First-principles data

[PBE] CsAuO in Cmcm: calculated E_g = 1.56 eV
[HSEsol] AlSc3N4 in C2/m, monoclinic, (010) face, 6.2 Å slab: calculated E_g = 2.08 eV
[B3LYP+D3(BJ)-ATM] InScN2 in P3m1, trigonal: calculated E_g = 2.85 eV
[HSE06@PBE] InTe in R3m, rhombohedral, 2D slab, 2 layers thick: calculated E_g = 1.47 eV [experiment: InTe (P63/mmc): band gap = 2.1 eV (film, 1 layer, scanning tunnelling spectroscopy)]
[HSE06] cubic antiperovskite Ba3NBi: calculated E_g = 0.56 eV
[LDA] SnNbS3Se in Cm, monoclinic, 2D slab, 2 layers thick: calculated E_g = 0.00 eV
[PBEsol] Mg7Li in P-6m2, hexagonal, (11-20) face, 7.9 Å slab: calculated E_g = 0.00 eV
[HSE06@PBE] γ-GaSe in R3m, sheet, 4 layers: calculated E_g = 1.77 eV [experiment: GaSe (R3m): band gap = 2.3 eV (film, doped, 3 layers, 77 K, Scanning tunnelling spectroscopy)]
[PBEsol] NiCo2Ti3Si3 in Amm2, orthorhombic, (110) face, 5.2 Å slab: calculated E_g = 0.00 eV
[PBE] Sn2SeSO8, sheet: calculated E_g = 3.78 eV
[PBEsol] ZrTiO4 in P4/nbm, tetragonal: calculated E_g = 3.00 eV [experiment: ZrTiO4 (alloy, Pbcn): band gap = 3.65 eV (diffuse reflectance at room temperature)]
[r2SCAN] Ga2SbBi in R3m, rhombohedral, (11-20) face, 4.5 Å slab: calculated E_g = 0.99 eV
[rSCAN] HfZrSi2, (100) film, about 11 Å thick (on the ordered crystal's own axes): calculated E_g = 0.00 eV
[HSE06@PBE] rutile SnO2 in P42/mnm, (100) surface, 9.5 Å film: calculated E_g = 3.14 eV [experiment: bulk SnO2 (P42/mnm): band gap = 3.5 eV (approximate)]
[PBEsol] MoPt2-type Ni2V, (010) face, 3.6 Å slab: calculated E_g = 0.00 eV
[rSCAN] SnHfS4 in C2/m, monoclinic, 2D slab, 2 layers thick: calculated E_g = 0.62 eV